Na3AlP2 (Ibam) / r2SCAN+rVV10 / mean atomic volume: 22.0 Å3/atom [measured: volume 22.63 Å³/atom (diffraction)]